Computed values

Q: What does GGA-PBEsol give for the (11-20) surface of FeCo5Pd2 [P3m1] (3.8 Å film)?
A: The net spin moment is 1.6 μB per atom.

Q: What does MS-PBEl give for orthorhombic Ag2ClF2 [Fddd] (remark: doubtful: it includes the strain energy of another functional's geometry)?
A: The formation energy per atom is -0.7 eV per atom.

Q: What does r2SCAN+SOC give for a (110)-oriented tetragonal Ir2ZnGa surface [P4/mmm] (t_film = 8.5 Å)?
A: The γ_surf is 2.0 J/m².

Task: estimate the HSE result for Al substituting for Ga in perovskite YGaO3 [Pnma] (1 in 8).
Answer: calculated maximum bandgap in the neighbourhood of the Fermi energy 6.042 eV and calculated highest occupied to lowest unoccupied eigenvalue gap 6.042 eV

Q: What does TM give for SrPdP [P63/mmc]?
A: The calculated Eg is 0.0 eV.

Q: What does GGA-PBEsol give for an arsenic-for-aluminum substitution (AsAl) in delafossite CuAlO2 [R-3m] (substitution level 1/7)?
A: The energy of substitution is 6.5 eV.

Task: estimate the GGA-PBEsol result for a (001)-oriented slab of Pb2RuBiO6 (thickness: approx. 8 Å, indexing: ordered cell, substitution: Sr for outermost Pb).
Answer: VBM depth below vacuum 3.0 eV

Task: estimate the r²SCAN result for a neutral native oxygen interstitial (O_i) in rhombohedral LiIrBi2O6 [R3] (simulation box of 30 atoms).
Answer: electronic density of states near the Fermi level (within about 0.4 eV) 0.368 states/eV per atom

Task: estimate the rVV10 result for tetragonal NpOI [P4/nmm].
Answer: lattice parameter along the a axis 4.064 Å and cell parameter along the c axis 9.076 Å
In experiments on it, a = 4.051, c = 9.193 Å (diffraction).

Q: What does MACE-MPA-0 (machine-learned potential) give for tetragonal LaYO2Te [I4mm]?
A: The formation energy per atom is -3.1 eV per atom.

Task: estimate the r2SCAN+D3(BJ)-ATM result for a copper-for-magnesium substitution (CuMg) in tetragonal ordered Mg0.5Zn0.5S [P-4m2] (substitution level 1/8).
Answer: total magnetization of the cell 1 μB and highest spin moment of any atom 0.391 μB

Q: What does GGA-PBEsol give for a (001)-oriented rock salt YSe surface [Fm-3m] (t_film = 8.5 Å) (remark: doubtful)?
A: The work function φ is 2.6 eV.

Q: What does r²SCAN give for the (110) surface of Ta3WMo2 [P4/mmm] (6.8 Å film)?
A: The average distance from each atom to its closest neighbor is 2.753 Å, the film thickness measured between the outermost atomic centers is 4.511 Å and the smallest interatomic separation is 2.736 Å.

Task: estimate the GGA-PBEsol result for a gallium-for-magnesium substitution (GaMg) in tetragonal MgCdSSe [P4/mmm] (substitution level 1/8).
Answer: lattice parameter along the a axis 3.862 Å, cell parameter along the c axis 5.427 Å, average distance from the impurity site to the 6 nearest atoms 2.686 Å and relative change in volume per atom 0.427 %

Q: What does HSE give for a (100)-oriented monoclinic Pd3Au2AgSn6 surface [C2/m] (t_film = 13.2 Å) (remark: doubtful)?
A: The electronic density of states near the Fermi level (within about 0.2 eV) is 0.299 states/eV per atom.

Task: estimate the HSE result for a (11-20)-oriented NiAs-type BaO surface (t_film = 3.7 Å).
Answer: γ_surf 0.3 J/m²